Simulation summary

With PBEsol, we obtain for CaMg2Bi2 in P-3m1, No. 164 a formation energy of -0.57 eV/atom.
Calculations on Cs2W3O9(TeO3) in P63, No. 173 with revPBE yield a formation energy of -1.90 eV/atom.
With HSE06, we obtain for Cs3Sb2Br9 in P-3m1, No. 164 a formation energy of -1.29 eV/atom.
Experimentally, Be3Al2Si6O18 (P6/mcc) has a formation enthalpy of -9007 kJ/mol (beryl, 298 K). With optB86b-vdW, we obtain for Be3Al2Si6O18 in P6/mcc a formation energy of -2.95 eV/atom.
Experimentally, Rb2S (Fm-3m) has a formation enthalpy of -361 kJ/mol (298 K). Calculations on antifluorite Rb2S in Fm-3m, No. 225 with r²SCANh yield a formation energy of -1.22 eV/atom.
With r²SCAN+rVV10, we obtain for HfAu2 in I4/mmm a formation energy of -0.61 eV/atom.
With HSEsol, we obtain for La4FeSb2S10 in Pbcm, No. 57 a formation energy of -1.66 eV/atom.
With B3LYP, we obtain for cubic Hf3N4 a formation energy of -1.60 eV/atom.
In experiments on Na2B8O13 (P21/c), the formation enthalpy is -2.6599 eV/atom (298 K). Calculations on Na2B8O13 in P21/c, No. 14 with MACE-MPA-0 (a learned potential that was trained on PBE), at its own relaxed structure and not DFT's yield a formation energy of -2.37 eV/atom.
As measured, SiI4 (Pa-3) has a formation enthalpy of -189.5 kJ/mol (298 K). With optB86b-vdW, we obtain for SiI4 in Pa-3, No. 205 a formation energy of -0.32 eV/atom.
In experiments on PtPb (P63/mmc), the formation enthalpy is -69.39 kJ/mol (high-temperature direct synthesis calorimetry). With HSE06, we obtain for NiAs-type PtPb a formation energy of -0.36 eV/atom.
In experiments on TiO2 (I41/amd), the formation enthalpy is -939.7 kJ/mol, or -3.246 eV/atom (anatase, 298 K). With HSEsol, we obtain for anatase TiO2 in I41/amd, No. 141 a formation energy of -3.30 eV/atom.
With PBE, we obtain for Sr3Cr2O8 in R-3m, No. 166 a formation energy of -2.50 eV/atom.
Measurements on MgWO4 (P2/c) find a formation enthalpy of -1516 kJ/mol, or -2.619 eV/atom (298 K). Calculations on wolframite-type MgWO4 in P2/c with B3LYP yield a formation energy of -2.66 eV/atom.
Calculations on perite PbBiO2Cl with BLYP yield a formation energy of -1.30 eV/atom.
As measured, Fe3P (I-4) has a formation enthalpy of -40 kcal/mol (298 K). Calculations on schreibersite (Fe3P) with rVV10 yield a formation energy of -0.27 eV/atom.
Experiment gives NaH (Fm-3m) a formation enthalpy of -56.3 kJ/mol (rock-salt, 298 K). Calculations on rock salt NaH with revPBE yield a formation energy of -0.15 eV/atom.
Calculations on Cd12Ge17B8O58 in P-4 with r²SCAN0 yield a formation energy of -1.93 eV/atom.
Calculations on marcasite-type CrSb2 with r²SCAN+D3 (remark: D3 may have made this false) yield a formation energy of -0.13 eV/atom.
With HSE06+D3, we obtain for hexagonal ErSi2 a formation energy of -0.61 eV/atom.
In experiments on Pd2In3 (P-3m1), the formation enthalpy is -285 kJ/mol (300 K, high-temperature direct drop calorimetry). With r²SCAN+D3, we obtain for Pd2In3 in P-3m1, No. 164 a formation energy of -0.56 eV/atom.
When Fe3Al2Si3O12 (Ia-3d) is measured, the formation enthalpy is -5260.6 kJ/mol (almandine, 298 K). Calculations on almandine (Fe3Al2Si3O12) with HSE06+D3 (remark: D3 may have made this false) yield a formation energy of -2.66 eV/atom.
Experiment gives V3Ge (Pm-3n) a formation enthalpy of -141.2 kJ/mol (cubic, 298 K). Calculations on A15 V3Ge with AM05 yield a formation energy of -0.40 eV/atom.
As measured, Ni2B (I4/mcm) has a formation enthalpy of -63.8 kJ/mol (tetragonal, 298 K). Calculations on Ni2B in I4/mcm, No. 140 with LDA yield a formation energy of -0.36 eV/atom.
Calculations on MgTa2O6 in P42/mnm, No. 136 with r²SCANh yield a formation energy of -3.15 eV/atom.
With BLYP, we obtain for Heusler Ni2VSn a formation energy of 0.01 eV/atom.
Experimentally, Ni2Si (Pnma) has a formation enthalpy of -33.6 kcal/mol (298 K). Calculations on Ni2Si in Pnma, No. 62 with MS2 yield a formation energy of -0.44 eV/atom.
In the lab, BiSI (Pnma) shows a formation enthalpy of -121.2 kJ/mol, or -0.4187 eV/atom (powder, 298 K, EMF with an ionic-liquid electrolyte). With revTPSS, we obtain for demicheleite-(I) (BiSI) a formation energy of -0.46 eV/atom.
Calculations on perovskite CsCaCl3 with r²SCANh yield a formation energy of -2.64 eV/atom.
In the lab, TlBr (Pm-3m) shows a formation enthalpy of -173.2 kJ/mol (298.15 K). Calculations on CsCl-type TlBr with HSE06+D3 yield a formation energy of -0.89 eV/atom.
With optB88-vdW, we obtain for Ga4SnSe7 in Pc, No. 7 a formation energy of -0.57 eV/atom.
In experiments on MgAg (Pm-3m), the formation enthalpy is -36.9 kJ/mol (273 K, tin solution calorimetry). With revPBE, we obtain for B2 MgAg in Pm-3m a formation energy of -0.24 eV/atom.